Computed values

With r2SCAN, we obtain for triclinic Ru₁₀Sr₁₁O₃₃ (P1̄, triclinic) a calculated band-gap energy of 0.27 eV. Calculations on PbPtNpO6 (P-31c) with HSE06 yield a calculated band-gap energy of 2.70 eV. With HSE06, we obtain for tetragonal MoTi₄Te₄ (I4/m, tetragonal) a calculated band-gap energy of 0.07 eV. With r²SCAN+U, we obtain for triclinic Na₂MnU₂(C₂O₄)₆·4H₂O (P1̄, triclinic) a calculated band-gap energy of 1.59 eV. Calculations on monoclinic Fe₂K₂Cl₇ (C2/m, monoclinic) with HSE06 yield a calculated band-gap energy of 1.28 eV. With HSE06, we obtain for Zr4Ge3Si (Pm) a calculated band-gap energy of 0.00 eV. Calculations on monoclinic GeIrSe (P2₁/c, monoclinic) with HSE06 yield a calculated band-gap energy of 1.45 eV. Calculations on cubic LaAgCs₂Br₆ (Fm3̄m, cubic) with HSE06 yield a calculated band-gap energy of 4.66 eV. With HSE06, we obtain for triclinic InPSe₂S₂ (P1, triclinic) a calculated band-gap energy of 2.87 eV. With HSE06, we obtain for Cs2SrThO4 (P2/m) a calculated band-gap energy of 3.70 eV. Calculations on monoclinic Np₂CrLi₃Se₆ (C2/m, monoclinic) with HSE06 yield a calculated band-gap energy of 0.84 eV. With HSE06, we obtain for La2WTe6O18 (P3c1) a calculated band-gap energy of 3.75 eV. With HSE06, we obtain for monoclinic AuPd₂F₆ (C2/m, monoclinic) a calculated band-gap energy of 2.01 eV. With r2SCAN, we obtain for orthorhombic IrRh₅Cr₂ (Pbam, orthorhombic) a calculated band-gap energy of 0.00 eV. When WTe2 (1T' monolayer, Pmn21) is measured, the band gap is 0.06 eV (monolayer, film, doped, ARPES). With GW (G₀W₀@r²SCAN), we obtain for 2H-WTe2 (P63/mmc) a calculated band-gap energy of 1.23 eV. Calculations on rhombohedral Np₃Rb₂CsS₈ (R3m, rhombohedral) with HSE06 yield a calculated band-gap energy of 1.46 eV.